We ran PET-OMAD-S (machine-learned potential) on trigonal CdZnSSe (P3m1, no. 156) (+3.6% axial strain in the [0001] direction) and found that its mean atomic volume is 24 A^3/atom.

When InTe (R3m) (+2.4% biaxial strain in the (0001) plane) is calculated with PET-OMAD-S+D3(BJ) (machine-learned potential), the mean atomic volume is 34 A^3/atom. In experiments on unstrained InTe (Fm-3m), the volume is 29.22 Å³/atom (diffraction).

When cubic Mg₃AsH₃ (Pm-3m, no. 221) is calculated with PET-MAD-S 1.6 (machine-learned potential), the mean atomic volume is 17 A^3/atom.

We ran PET-OMat-S (machine-learned potential) on rhombohedral FeCoNi₂ (R-3m, no. 166) and found that its mean atomic volume is 11 A^3/atom.

We ran GFN1-xTB (tight binding) on orthorhombic InGa₂As₃ (Imm2, no. 44) (at 0.5 GPa) and found that its mean atomic volume is 24 A^3/atom.

We ran MACE-MPA-0 (machine-learned potential) on trigonal Zr₂CN (P3m1, no. 156) and found that its mean atomic volume is 13 A^3/atom.

When HfTiN2 (P4/mmm) is calculated with PET-OMAD-S (machine-learned potential), the mean atomic volume is 10 A^3/atom.

We ran r2SCAN on trigonal Ga₂NAs (P3m1, no. 156) (-1.2% biaxial strain parallel to (0001)) and found that its mean atomic volume is 16 A^3/atom.

We ran PBEsol on cubic BaTiO3 (Pm-3m) and found that its mean atomic volume is 13 A^3/atom. When it is measured, the volume is 12.87 Å³/atom (diffraction).

When ZnSnPAs (I212121) (-1% biaxial strain in the (001) plane) is calculated with MACE-MPA-0 (machine-learned potential), the mean atomic volume is 24 A^3/atom.

When rhombohedral Na₂HCl (R-3m, no. 166) is calculated with PET-MAD-S 1.6 (machine-learned potential), the mean atomic volume is 18 A^3/atom.

When rutile germanium(IV) oxide (-1.5% axial strain in the [001] direction) is calculated with PBEsol, the mean atomic volume is 9 A^3/atom. In experiments on unstrained GeO2 (P42/mnm), the volume is 9.22 Å³/atom (diffraction).

We ran PET-OMat-S (machine-learned potential) on orthorhombic HfZr₂VN₄ (Pmm2, no. 25) (-2.4% axial strain in the [010] direction) and found that its mean atomic volume is 11 A^3/atom.

When MgPbF6 (P4/mmm) is calculated with MACE-MPA-0 (machine-learned potential), the mean atomic volume is 19 A^3/atom. In the lab, MgPbF6 (R-3) shows a volume of 13.88 Å³/atom (diffraction).

When monoclinic NbW₃S₄Se₄ (Pm, no. 6) is calculated with PBE+D3(BJ), the mean atomic volume is 19 A^3/atom.

When tetragonal tungstia (WO₃) (P4/nmm, no. 129) is calculated with PBE, the mean atomic volume is 14 A^3/atom. In experiments on it, the volume is 13.83 Å³/atom (diffraction).